Computed values

| Crystal | Symmetry | Case | Theory | Remark | Result | measured |
|---|---|---|---|---|---|---|
| K3NaTeSO8 | P3m1 | - | DFT-PBEsol | doubtful: the cell and its end members may not have kept one structure | energy of mixing from K3NaS2O8 and K3NaTe2O8 in the P-3m1 structure 18.97 meV/atom | - |
| Ru2Al3 | I4/mmm | (001) surface, 7.1 Å film | DFT-PBEsol | doubtful | density of states within about 0.2 eV of the Fermi level 0.218 states/eV per atom | - |
| Tl3AsSeS2 | Cm | - | DFT-PBE | - | volume 30.2 Å³ per atom | - |
| SiGe7 | P-43m | - | Tersoff (force field) | - | bulk modulus 78 GPa | - |
| HfSSe | P3m1 | two-dimensional structure, thickness 1 layer | DFT-PBE | - | electron affinity 5.01 eV | - |
| GeBiSbTe4 | R3m | sheet, 2 layers | DFT-PBE | doubtful | ionization energy 5.07 eV | - |
| CdHgZn3S5 | R3m | (11-20) surface, thickness t = 3.9 Å | SevenNet-0 (machine-learned potential) | - | surface energy 0.23 J/m² | - |
| sinoite (disilicon dinitride oxide) | - | (110) surface, thickness t = 18.8 Å | PBE0 | - | ionization energy 8.03 eV | - |
| IrPdGe | P4/nmm | neutral Ge antisite on the Pd site (Ge_{Pd}), 24-atom cell, chemical potentials of the pure elements | DFT-PBEsol | doubtful: the cell's symmetry or starting geometry may have kept it from a lower structure | formation energy -0.40 eV | - |
| δ′-dititanium nitride | - | (110) surface, thickness t = 4.4 Å | DFT (LDA) | - | work function 2.94 eV | - |
| KBiS2 | R-3m | (11-20) surface, 6.2 Å film | DFT (r2SCAN) | - | surface energy 0.58 J/m² | - |
| β-mercury(II) sulfide | F-43m | (110) surface, thickness t = 16.7 Å | PBEsol+D3(BJ) | - | electron affinity 5.17 eV | - |
| InGa2As3 | Cm | neutral vacancy on the As sublattice (V_{As}) (next to 1 Ga and 3 In), in-plane biaxial strain of +0.8%, (10-10) orientation (pseudocubic {211}), 24-atom simulation cell, elemental phases as reference | DFT (r2SCAN) | doubtful: it includes the strain energy of another functional's geometry | formation energy 2.44 eV | - |
| TlSe-type TlInS2 | I4/mcm | (100) surface, 15.5 Å film | HSE06@PBE | - | computed smallest direct gap 1.611 eV | bulk TlInS2 (layered, C2/c): smallest direct gap = 2.58 eV (10 K, absorption and reflection spectroscopy) |
| ordered Si0.5Ge0.5O2 | C222_1 | (110) surface, thickness t = 15.0 Å | DFT-PBEsol | - | ionization energy 8.31 eV | - |
| ordered Sb2S1.5Te1.5 | Cm | two-dimensional structure, 3 layers thick | PBE+D3(BJ) | doubtful | ionization energy 5.63 eV | - |